{"compound": "calcium samarium palladium arsenide (CaSmPd2As2)", "space_group": "No. 164", "method": "GGA-PBEsol", "DOS within ~0.2 eV of EF [states/eV per atom]": 1.482, "spin polarization near the Fermi level [%]": 74.46, "largest single-site spin moment (m_max) [μ_B]": 5.306}
{"compound": "zirconium carbide (Zr6C)", "space_group": "No. 162", "method": "GGA-PBEsol", "DOS within ~0.2 eV of EF [states/eV per atom]": 0.962, "Voigt–Reuss–Hill shear modulus [GPa]": 47.85, "Young's modulus (Voigt–Reuss–Hill average) [GPa]": 124.9, "elastic stiffness coefficient c11 [GPa]": 177.9, "elastic stiffness coefficient c12 [GPa]": 69.62, "elastic stiffness coefficient c13 [GPa]": 73.48}
{"compound": "TiTa4Fe5 intermetallic", "space_group": "No. 123", "method": "DFT-LDA", "DOS within ~0.2 eV of EF [states/eV per atom]": 0.861, "spin polarization near the Fermi level [%]": 63.37, "largest single-site spin moment (m_max) [μ_B]": 0.996}
{"compound": "γ′-trinickel aluminide", "space_group": "No. 221", "lab value": "ordered moment 0.075 μB (cubic Cu3Au type (L1_2), for Ni, magnetisation)", "method": "r²SCAN", "DOS within ~0.2 eV of EF [states/eV per atom]": 0.584, "mean carrier speed at the Fermi energy [10⁵ m/s]": 3.128, "spin polarization near the Fermi level [%]": -64.67, "largest single-site spin moment (m_max) [μ_B]": 0.328}
{"compound": "TiMnIrNi intermetallic", "space_group": "No. 131", "system": "on the lattice of TiMnIrRu", "method": "r²SCAN", "DOS within ~0.2 eV of EF [states/eV per atom]": 0.706, "spin polarization near the Fermi level [%]": -37.21, "elastic stiffness coefficient c11 [GPa]": 240.9, "elastic stiffness coefficient c12 [GPa]": 59.54, "elastic stiffness coefficient c13 [GPa]": 174.9, "elastic stiffness coefficient c33 [GPa]": 195.2}
{"compound": "Au2InBi2 intermetallic", "space_group": "No. 194", "method": "LAK", "DOS within ~0.2 eV of EF [states/eV per atom]": 0.342}
{"compound": "TaMo7 intermetallic", "space_group": "No. 123", "system": "-0.8% uniaxial strain along [110]", "method": "r²SCAN", "remark": "doubtful", "DOS within ~0.2 eV of EF [states/eV per atom]": 0.481}
{"compound": "VCd3 intermetallic", "space_group": "No. 221", "system": "-1% uniaxial strain along [110]", "method": "r²SCAN", "remark": "not the ground state", "DOS within ~0.2 eV of EF [states/eV per atom]": 0.637, "mean carrier speed at the Fermi energy [10⁵ m/s]": 4.904, "spin polarization near the Fermi level [%]": 23.62, "largest single-site spin moment (m_max) [μ_B]": 2.706, "energy relative to the unstrained structure [meV per atom]": 0.284, "applied uniaxial stress (σ > 0 for tension) [GPa]": -0.664}
{"compound": "IrPtAg3Al5 intermetallic", "space_group": "No. 99", "system": "on the lattice of IrPtNi3Al5", "method": "BEEF-vdW", "DOS within ~0.2 eV of EF [states/eV per atom]": 0.301}
{"compound": "Cu3Ga intermetallic", "space_group": "No. 221", "method": "r²SCAN", "DOS within ~0.2 eV of EF [states/eV per atom]": 0.277, "mean carrier speed at the Fermi energy [10⁵ m/s]": 11.32, "Voigt–Reuss–Hill shear modulus [GPa]": 48.02, "Young's modulus (Voigt–Reuss–Hill average) [GPa]": 130.1, "elastic stiffness coefficient c11 [GPa]": 176.6, "elastic stiffness coefficient c12 [GPa]": 134.7}
{"compound": "strontium gold arsenide (SrAuAs)", "space_group": "No. 187", "system": "+2.4% biaxial strain in the (0001) plane, other dimensions held", "method": "LAK", "DOS within ~0.2 eV of EF [states/eV per atom]": 0.032}
{"compound": "indium monosulfide", "space_group": "No. 225", "system": "at 1.5 GPa", "method": "r²SCAN", "DOS within ~0.2 eV of EF [states/eV per atom]": 0.459, "mean carrier speed at the Fermi energy [10⁵ m/s]": 8.100, "relative enthalpy ΔH vs. the I4/mmm polymorph [meV per atom]": 127.1}
{"compound": "CaIrInSn", "space_group": "Cmc21", "system": "at 2 GPa", "method": "optB88-vdW", "DOS within ~0.2 eV of EF [states/eV per atom]": 0.455}
{"compound": "Ag3Pd3InSb", "space_group": "Imm2", "system": "+2.4% biaxial strain in the (010) plane, other dimensions held", "method": "r2SCAN+SOC", "DOS within ~0.2 eV of EF [states/eV per atom]": 0.369}
{"compound": "Ta3Os intermetallic", "space_group": "No. 223", "method": "OFR2", "DOS within ~0.2 eV of EF [states/eV per atom]": 0.580}
{"compound": "AuCu2Al intermetallic", "space_group": "No. 216", "method": "r2SCAN+rVV10", "DOS within ~0.2 eV of EF [states/eV per atom]": 0.249, "mean carrier speed at the Fermi energy [10⁵ m/s]": 12.82}